Benchmark for CsV2S2O (P4/mmm)

### Lattice constant a
| source | value | notes |
|---|---|---|
| r2SCAN | 3.967 Å | calculated |
| experiment | 3.946 Å | X-ray diffraction |

### Lattice constant c
| source | value | notes |
|---|---|---|
| r2SCAN | 7.581 Å | calculated |
| experiment | 7.479 Å | X-ray diffraction |